As2 Cr1 Ti1 in P-3m1, No. 164 by r2SCAN+rVV10 => formation energy from the elements -0.75 eV atom⁻¹
Mo1 Pt4 Zr1 in Pmmm, No. 47 by DFT-PBEsol => bulk modulus 258 GPa
chalcopyrite CdSnSb2, +2.4% biaxial strain in the (100) plane by DFT-r2SCAN => cell parameter along the c axis 13.29 Å, density 5.524 g/cm³, mean distance to the closest neighbouring atom 2.848 Å, minimum distance from Cd to its nearest neighbors 2.846 Å, longest Cd–neighbour distance in the first coordination sphere 2.848 Å, out-of-plane strain ε⊥ for the (100) orientation -2.757 %
Co2 Ni1 Pt5 in I4/mmm, No. 139 by OFR2 => magnetization M 0.80 μB/atom
Cr2 Mo6 Sc3 Zr1 in R3m, No. 160 by BEEF-vdW => D(E) averaged from about 0.4 eV below to about 0.4 eV above EF 1.053 states/eV per atom
H1 Rb1 S1 in P21/m, No. 11 by TPSS => theoretical Eg (direct) 3.510 eV
InSnBi in F-43m by DFT-r2SCAN => formation energy from the elements 0.15 eV atom⁻¹
MnFeB2 in Imm2 by DFT-PBEsol => minimum optical phonon frequency ω_min at the Γ point (imaginary modes negative) 273.7 1/cm
InGaF6 in R-3 by DFT-PBEsol => ΘD (elastic) 348.6 K
As1 Bi2 In5 P2 in R3m, No. 160 by MACE-MPA-0 (machine-learned potential) => atomic volume 31.9 Å^3/atom
Pt4AgTi4Cu in Pmm2 by DFT-HSE06 => D(E) averaged from about 0.4 eV below to about 0.4 eV above EF 0.645 states/eV per atom
RbF2 in I4/mmm, +2% uniaxial strain along [100] by r2SCAN+D4 => D(E) averaged from about 0.2 eV below to about 0.2 eV above EF 1.350 states/eV per atom, ⟨vF⟩ 1.295 10⁵ m/s, strain energy per atom 0.563 meV atom⁻¹, uniaxial stress (tension positive) 0.536 GPa
Nb1 Pt2 S6 Se2 Ta1 in Cm, No. 8 by rVV10 => minimum optical phonon frequency ω_min at the Γ point (imaginary modes negative) 49.31 1/cm
Cd4 Se1 Te4 Zn1 in I-4m2, No. 119, -0.75% biaxial strain in the (001) plane by Stillinger-Weber (force field) (remark: without LO-TO splitting) => maximum zone-center phonon frequency (no LO-TO splitting) 262 1/cm
Heusler NbRu2Al by DFT-r2SCAN => unit-cell edge length a 6.154 Å, density 9.177 g/cm³, mean distance to the closest neighbouring atom 2.665 Å [measured: a = 6.15 Å (295 K, powder X-ray diffraction)]
Ag1 Cs3 Te1 in P63/m, No. 176, -1.5% uniaxial strain along [0001] by DFT (LDA) => strain energy per atom 1.052 meV atom⁻¹, uniaxial stress (tension positive) -0.534 GPa